Computed values

PtCo3GeSi3 [Pm] was studied in r²SCAN (remark: doubtful: it includes the strain energy of another functional's geometry), where its formation energy from the elements equals -0.40 eV/atom.
Within SevenNet-0 (machine-learned potential), SnSiO4 [C2] (+1.6% uniaxial strain along [010]) is found to have a volume per atom of 19.2 Å^3/atom.
AuAgZn2 [Fm-3m] was studied in GGA-PBE, where its ρ_calc equals 11.29 g/cm^3, its mean nearest-neighbour (NN) spacing equals 2.750 Å, its lattice parameter along the a axis equals 6.351 Å and its Ag-site bond length averaged over the 8 nearest neighbours equals 2.750 Å. In experiments on AuAgZn2 (Fm-3m), a = 6.296 Å (diffraction).
Within GGA-PBE, Cs6OBr4 [R-3c] (-0.8% biaxial strain in the (0001) plane) is found to have a lattice parameter along the a axis of 13.89 Å, a c-axis length of 17.69 Å, a ρ_calc of 3.817 g/cm^3, a mean nearest-neighbour (NN) spacing of 3.186 Å, a shortest Cs nearest-neighbour distance of 2.900 Å and a first-shell Cs bond distance (max.) of 2.900 Å.
Within rigid-ion Morse (force field), CoNiO2 [P2/m] (remark: doubtful) is found to have a volume per atom of 9.4 Å^3/atom.
Ba3EuF8 [P4mm] was studied in PBE+U, where its lattice parameter along the a axis equals 4.031 Å and its c-axis length equals 13.31 Å.
GeSiO4 [Cmmm] (+1% uniaxial strain along [010]) was studied in GGA-PBEsol, where its E_strained − E_unstrained equals 1.125 meV per atom and its uniaxial stress (+ tensile, − compressive) equals 4.666 GPa.
Within GGA-PBEsol, ScSi2NbTe8 [Cm] is found to have a volume per atom of 26.9 Å^3/atom.
Li5FBr4 [I4/mmm] was studied in SevenNet-0 (machine-learned potential), where its volume per atom equals 20.2 Å^3/atom.
PX-phase lead(II) titanate (+3.6% biaxial strain in the (001) plane, other dimensions held) was studied in PW91, where its computed Eg equals 2.33 eV.
ZrV3Si8 [Cm] was studied in GGA-PBEsol, where its density of states within about 0.4 eV of the Fermi energy equals 0.536 states/eV per atom.
Hg3SSe2 [I-4m2] was studied in SevenNet-0 (machine-learned potential), where its formation energy from the elements equals -0.18 eV/atom.
theta-aluminum(III) oxide (+2% biaxial strain in the (001) plane) was studied in GGA-PBE, where its volume per atom equals 10.0 Å^3/atom. Experimentally, unstrained Al2O3 (C2/m) has a volume of 9.37 Å³/atom (diffraction).
RbGaOSe [Pmm2] (on the lattice of KGaOSe) was studied in GGA-PBEsol, where its mean nearest-neighbour (NN) spacing equals 2.210 Å and its Rb-site bond length averaged over the 2 nearest neighbours equals 2.611 Å.
Within r²SCAN, Ta2Nb2AsP3 [Cm] (remark: doubtful: it includes the strain energy of another functional's geometry) is found to have a formation energy from the elements of -0.94 eV/atom.
zirconium titanate (ZrTiO4) [I41/amd] (+1.5% biaxial strain in the (100) plane) was studied in LDA, where its computed Eg equals 3.18 eV. Experimentally, unstrained ZrTiO4 (alloy, Pbcn) has a band gap of 3.65 eV (diffuse reflectance at room temperature).